## Ba5SrPtHg2 (space group I4mm)
linear response in PBEsol results
λ: 0.37

## ZrTiNb4 (space group P-3m1)
linear response in r2SCAN results
λ: 1.29

## Li5Si2 (space group R-3m)
linear response in r2SCAN results
λ: 0.26

## SrYAl2Si2 (space group P63/mmc)
linear response in PBEsol results
λ: 0.33

## YPt3Ge (space group P4mm)
linear response in PBEsol results
λ: 0.33

## Sn4P3S (space group Pm-3m)
linear response in PBEsol results
λ: 0.65

## Zr3TcOs2 (space group P-3m1)
linear response in PBEsol results
λ: 0.14

## CuTiS2 (space group R3m)
linear response in PBEsol results
λ: 0.63

## Nb2B2C (space group R-3m)
linear response in PBEsol results
λ: 0.74

## Ba2Sr (space group Cmmm)
linear response in PBEsol results
λ: 0.26

## La2In2Te (space group P63/mmc)
linear response in PBEsol results
λ: 0.10

## ScMoB3 (space group Cmcm)
linear response in r2SCAN results
λ: 0.31

## ThCr2Si2-type BaRh2As2
linear response in PBEsol results
λ: 0.47

## La2Ru4BP3 (space group P4mm)
linear response in r2SCAN results
λ: 0.51

## L21 Cu2HfAl
linear response in PBEsol results
λ: 0.33

## Zr6PtSb2 (space group P-62m)
linear response in PBEsol results
λ: 0.38

## Th2PoTe (space group P4/mmm)
linear response in PBEsol results
λ: 0.10

## Ti3MoC4 (space group Pm-3m)
linear response in PBEsol results
λ: 0.74

## tetragonal yttrium dicarbide (space group I4/mmm)
linear response in r2SCAN results
λ: 0.57

## TiAl3-type NbGa3
linear response in PBEsol results
λ: 0.12

## ScRuGe (space group P-62m)
linear response in PBEsol results
λ: 0.34

## PaPt3 (space group P63/mmc)
linear response in PBEsol results
λ: 0.26

## YIr2Al (space group R-3m)
linear response in PBEsol results
λ: 0.50

## ZrSiS (space group P4/nmm)
linear response in r2SCAN results
λ: 0.11

## Pt5SnGe (space group P4/mmm)
linear response in PBEsol results
λ: 0.11

## NaCl-type scandium monocarbide
linear response in PBEsol results
λ: 0.59

## CuTlInGa3 (space group P4/nmm)
linear response in r2SCAN results
λ: 0.88

## LaIr3Zn2 (space group P6/mmm)
linear response in PBEsol results
λ: 1.39

## HfZrB2 (space group Amm2)
linear response in PBEsol results
λ: 0.43

## Pd2AuH2 (space group I4/mmm)
linear response in PBEsol results
λ: 0.94

## Li4H (space group R-3m)
linear response in PBEsol results
λ: 0.55

## NaCl-type tin arsenide
linear response in PBEsol results
λ: 0.47
observed: electron–phonon coupling constant 0.62 (by McMillan's formula, from transport and heat capacity measurements)